{"compound": "MgZn5Se3Te3", "space_group": "P3m1", "method": "vdW-DF-cx", "atomic volume [Å3/atom]": 27.0}
{"compound": "8H-ZnS", "space_group": "P63mc", "system": "+1% biaxial strain in the (10-10) plane", "method": "Stillinger-Weber (force field)", "total energy per atom referenced to zero strain [meV/atom]": 1.116, "half-trace of the in-plane stress tensor (compression negative) [GPa]": 0.900}
{"compound": "AlCrNbC", "space_group": "P-6m2", "method": "r2SCAN meta-GGA", "unit-cell edge length a [Å]": 2.990, "c-axis length [Å]": 13.24, "mass per unit volume [g cm⁻³]": 5.956, "average nearest-neighbor distance ⟨dNN⟩ [Å]": 2.225, "minimum first-shell distance around Nb [Å]": 2.178, "distance from Nb to its farthest first-shell neighbor [Å]": 2.178}
{"compound": "In6GaP7", "space_group": "R3m", "method": "GFN1-xTB (tight binding)", "atomic volume [Å3/atom]": 25.9}
{"compound": "WMo2N3", "space_group": "P-6m2", "method": "DFT (PBEsol)", "atomic volume [Å3/atom]": 9.9}
{"compound": "InGaPAs", "space_group": "P3m1", "method": "DFT (PBEsol)", "remark": "doubtful: the gap is so narrow that the bands may be crossed or inverted", "calculated min. direct gap [eV]": 0.059}
{"compound": "Ba2ZrSnO6", "space_group": "P4/mmm", "system": "-1.2% biaxial strain in the (001) plane", "method": "MACE-MPA-0 (machine-learned potential)", "total energy per atom referenced to zero strain [meV/atom]": 4.069, "half-trace of the in-plane stress tensor (compression negative) [GPa]": -3.706}
{"compound": "HfSnO4", "space_group": "Cmmm", "method": "r2SCAN meta-GGA", "calculated band gap [eV]": 3.05}
{"compound": "ReMoSe4", "space_group": "P-6m2", "system": "under 1.5 GPa pressure", "method": "DFT-LDA", "average DOS within approximately ±0.2 eV of the Fermi level [states/eV per atom]": 0.516}
{"compound": "Mn6Mo6C", "space_group": "Fd-3m", "method": "DFT (PBE)", "unit-cell edge length a [Å]": 10.97}
{"compound": "ordered WSe1.75Te0.25", "space_group": "Pm", "system": "under biaxial strain of -1.6% in the (001) plane", "method": "HSE06@PBE", "calculated band gap [eV]": 1.40}
{"compound": "NiFeMn", "space_group": "I4mm", "system": "under biaxial strain of -1.5% in the (001) plane", "method": "DFT (PBEsol)", "remark": "doubtful", "average DOS within approximately ±0.2 eV of the Fermi level [states/eV per atom]": 1.188, "avg. Fermi velocity vF [10⁵ m/s]": 2.687, "spin polarization near EF [%]": -17.32, "maximum atom-resolved spin moment [μB]": 1.651, "total energy per atom referenced to zero strain [meV/atom]": 5.828, "half-trace of the in-plane stress tensor (compression negative) [GPa]": -5.901}
{"compound": "Ga2CoRu", "space_group": "P4/mmm", "method": "PET-OMat-S (machine-learned potential)", "atomic volume [Å3/atom]": 13.0}
{"compound": "ordered Cd0.5Zn0.5O", "space_group": "P3m1", "system": "under biaxial strain of -1.5% in the (0001) plane", "method": "r2SCAN meta-GGA", "total energy per atom referenced to zero strain [meV/atom]": 2.899, "half-trace of the in-plane stress tensor (compression negative) [GPa]": -2.229}
{"compound": "Ti6AgAu", "space_group": "P4/mmm", "system": "P4/mmm order with 33% unlike pairs", "method": "optB86b-vdW", "remark": "doubtful: it includes the strain energy of another functional's geometry", "ΔE relative to the Fm-3m configuration [meV/atom]": 1.486}
{"compound": "NbGaPb2O6", "space_group": "Amm2", "method": "AM05", "reciprocal of the direction-averaged inverse hole effective mass [m_e]": 0.562}
{"compound": "HfSi3C2Ge2", "space_group": "P3m1", "method": "PET-OMAD-S (machine-learned potential)", "atomic volume [Å3/atom]": 14.6}
{"compound": "MgCdPI", "space_group": "P3m1", "system": "+1% biaxial strain in the (0001) plane", "method": "PET-OMAD-S+D3(BJ) (machine-learned potential)", "atomic volume [Å3/atom]": 29.1}
{"compound": "Cd4Se2STe", "space_group": "Pmm2", "system": "-3% uniaxial strain along [100]", "method": "r2SCAN meta-GGA", "distance from Se to its farthest first-shell neighbor [Å]": 2.671, "mean strain normal to the load axis [%]": 1.053}
{"compound": "Ge2BiSbTe5", "space_group": "R3m", "method": "optB88-vdW", "remark": "doubtful: the gap is so narrow that the bands may be inverted", "reciprocal of the direction-averaged inverse hole effective mass [m_e]": 0.321}
{"compound": "6H-carborundum", "system": "under biaxial strain of +1.2% in the (11-20) plane", "measured": "unstrained SiC (6-layer polytype, P63mc): volume 10.36 Å³/atom (diffraction)", "method": "PET-OMat-S (machine-learned potential)", "atomic volume [Å3/atom]": 10.7}
{"compound": "ordered Sn0.125Si0.875", "space_group": "R3", "method": "MACE-MPA-0 (machine-learned potential)", "E_f [eV per atom]": 0.19}
{"compound": "Ni3PdPt2Fe2", "space_group": "Pmm2", "system": "-3% strain applied along the [001] axis", "method": "DFT (PBEsol)", "calculated band gap [eV]": 0.00}
{"compound": "cadmium monosulfide (CdS)", "space_group": "P63mc", "system": "-1.5% strain applied along the [0001] axis", "method": "DFT (PBEsol)", "mean strain normal to the load axis [%]": 0.478}
{"compound": "MoSnS2Se2", "space_group": "P3m1", "method": "WC", "average DOS within approximately ±0.2 eV of the Fermi level [states/eV per atom]": 0.260}
{"compound": "silicon(IV) oxide (SiO2)", "space_group": "I-4m2", "system": "ε_biax = +1.5% in the (100) plane, all other strains zero", "method": "PET-OMat-S+D3(BJ) (machine-learned potential)", "total energy per atom referenced to zero strain [meV/atom]": 4.595, "half-trace of the in-plane stress tensor (compression negative) [GPa]": 2.288}
{"compound": "NiTi7Si8", "space_group": "Cm", "system": "under biaxial strain of +0.8% in the (100) plane", "method": "MACE-MPA-0 (machine-learned potential)", "total energy per atom referenced to zero strain [meV/atom]": 1.306, "half-trace of the in-plane stress tensor (compression negative) [GPa]": 1.801}
{"compound": "GeVCSn", "space_group": "P-4m2", "method": "PET-OMat-S (machine-learned potential)", "bulk modulus [GPa]": 76}
{"compound": "platinum disulphide (PtS2)", "system": "2D sheet", "method": "rSCAN", "valence band maximum below the vacuum level [eV]": 6.72}
{"compound": "NiAs-type PtSn", "space_group": "P63/mmc", "system": "-3% uniaxial strain along [11-20]", "method": "MACE-MPA-0 (machine-learned potential)", "total energy per atom referenced to zero strain [meV/atom]": 4.254, "σ (uniaxial, tension positive) [GPa]": -2.062}
{"compound": "SnCd4SiO8", "space_group": "F-43m", "method": "DFT (PBEsol)", "remark": "doubtful", "reciprocal of the direction-averaged inverse hole effective mass [m_e]": 1.232}
{"compound": "CuPt-ordered InP0.5As0.5", "method": "DFT (PBE)", "remark": "doubtful: it includes the strain energy of another functional's geometry", "relative energy vs. the P3m1 polymorph [meV/atom]": -1.39}